According to r²SCAN+SOC, a neutral Ag vacancy defect (14-fold site) in tetragonal Ag₃Pd₄Te [I4/mmm] (32-atom host supercell) has an electronic DOS in a window of about ±0.4 eV centered on the Fermi energy of 0.429 states/eV per atom.
According to r²SCAN+rVV10, tetragonal Ga₃Co₂V [P4/mmm] has an electronic DOS in a window of about ±0.4 eV centered on the Fermi energy of 0.562 states/eV per atom.
According to DFT-r2SCAN, a neutral Au antisite on the Nb site in orthorhombic AuRuNb [Cmcm] (36-atom host supercell) has an electronic DOS in a window of about ±0.4 eV centered on the Fermi energy of 0.474 states/eV per atom.
At the DFT-PBEsol level, tetragonal Sn₅AuSb₄ [I4/mmm] shows a formation energy per atom of -0.04 eV per atom.
According to DFT-PBEsol, a neutral Cu vacancy defect (site 1 of 3) in orthorhombic Cu₅Au₃ [Cmmm] (32-atom host supercell) has an electronic DOS in a window of about ±0.4 eV centered on the Fermi energy of 0.286 states/eV per atom.
At the DFT-PBEsol level, the rhombohedral Ga₃ZnCo₄(112̄0) surface [R3̄m] (10.0-Å-thick slab) shows an electron work function of 4.94 eV.
According to optB88-vdW, the monoclinic InAuTe₂(100) surface [P2₁] (20.5-Å-thick slab) has a theoretical energy band gap of 0.41 eV.
At the DFT-PBEsol level, a neutral S vacancy defect (site 6 of 6) in rhombohedral Zn₇S₆Se [R3m] (42-atom host supercell) shows a theoretical maximum bandgap in the neighbourhood of the Fermi energy of 1.551 eV and a theoretical energy gap between occupied and unoccupied states of 1.551 eV.
At the DFT-r2SCAN level, Hg substituting for Cd in a sheet of CdI2 (1 in 12) shows an electron affinity of 4.42 eV.
At the DFT-PBEsol level, rhombohedral AuBaO₂ [R3̄m] shows an electronic DOS in a window of about ±0.2 eV centered on the Fermi energy of 1.444 states/eV per atom, a mean Fermi velocity ⟨vF⟩ of 1.615 10⁵ m/s, a Hill-averaged shear modulus GH of 11.63 GPa, a polycrystalline Young's modulus (Hill) of 32.32 GPa, an elastic constant C11 of 62.85 GPa and an elastic constant C12 of 31.91 GPa.
At the PET-OMat-S (machine-learned potential) level, monoclinic InAgMg₂S₄ [Cm] shows a K0 of 50 GPa.
According to DFT-HSE06, the tetragonal ordered Mg₀.₂Cd₀.₈Se(100) surface [I4̄] (14.4-Å-thick slab) has an electron affinity of 4.65 eV.
At the PBEsol+DMFT level, Ti substituting for V in VAl4O7 [Cmcm] (1 in 4) shows a largest lasting magnetic moment of any d shell in the paramagnetic regime of 2.956 μB and a max. instantaneous d moment of 3.010 μB.
According to optB86b-vdW, the (11-20) surface of BaPt [P63/mmc] (12.5 Å film) (remark: doubtful: it includes the strain energy of another functional's geometry) has an E_surf of 0.84 J m⁻².
According to DFT-r2SCAN, a neutral Bi vacancy defect in hexagonal BiPt₂Sb [P6̄m2] (32-atom host supercell) has an average outward breathing displacement of the defect's nearest neighbours of 0.006 Å and a largest displacement magnitude among host-lattice atoms of 0.122 Å.
According to DFT (LDA), tetragonal Al₅RhY [P4/mmm] has an electronic DOS in a window of about ±0.4 eV centered on the Fermi energy of 0.276 states/eV per atom, a Hill-averaged shear modulus GH of 69.31 GPa, a polycrystalline Young's modulus (Hill) of 170.6 GPa, an elastic constant C11 of 201.8 GPa, an elastic constant C12 of 50.48 GPa and an elastic constant C13 of 58.88 GPa.
According to DFT-HSE06, the (10-10) surface of CaCu2Al [P63/mmc] (10.9 Å film) (remark: doubtful) has an electronic DOS in a window of about ±0.2 eV centered on the Fermi energy of 0.321 states/eV per atom.
According to DFT (LDA), the orthorhombic GaCsP(100) surface [Immm] (7.7-Å-thick slab) has an electron affinity of 2.97 eV.
According to HSE12, a substitutional Ca impurity at the Mg site in tetragonal MgNaSb [P4/nmm] (sublattice concentration 1/16) has a theoretical maximum bandgap in the neighbourhood of the Fermi energy of 1.801 eV and a theoretical energy gap between occupied and unoccupied states of 1.801 eV.
At the DFT-PBEsol level, monoclinic AgFeY₃ [P2₁/m] shows a min. optical phonon freq. at Γ (imag. as negative) of 39.76 cm⁻¹.
At the DFT-r2SCAN level, a neutral Cd vacancy (site 3 of 4) in Cd4Zn2S3Te3 [P1] (24-atom cell) shows an average outward breathing displacement of the defect's nearest neighbours of -0.141 Å and a largest displacement magnitude among host-lattice atoms of 0.400 Å.
At the r²SCAN+SOC level, KAgInCl6 [C2] shows an electronic DOS in a window of about ±0.2 eV centered on the Fermi energy of 0.603 states/eV per atom.
At the DFT-r2SCAN level, a (001) slab of neodymium monotelluride (ca. 10 Å thick, outermost neodymium exchanged for yttrium) shows an electronic DOS in a window of about ±0.2 eV centered on the Fermi energy of 1.065 states/eV per atom, a degree of spin polarisation around EF of 63.94 % and a largest atomic spin magnetic moment of 3.071 μB.
At the DFT-HSE06 level, LiBa2ReN4 [P21/m] shows a unit-cell parameter a of 6.524 Å, a length of lattice vector b of 5.985 Å and a cell parameter along the c axis of 7.511 Å. Measurements on it find a = 6.51, b = 5.989, c = 7.374 Å (single crystal, single-crystal X-ray diffraction, on the paper's own axes).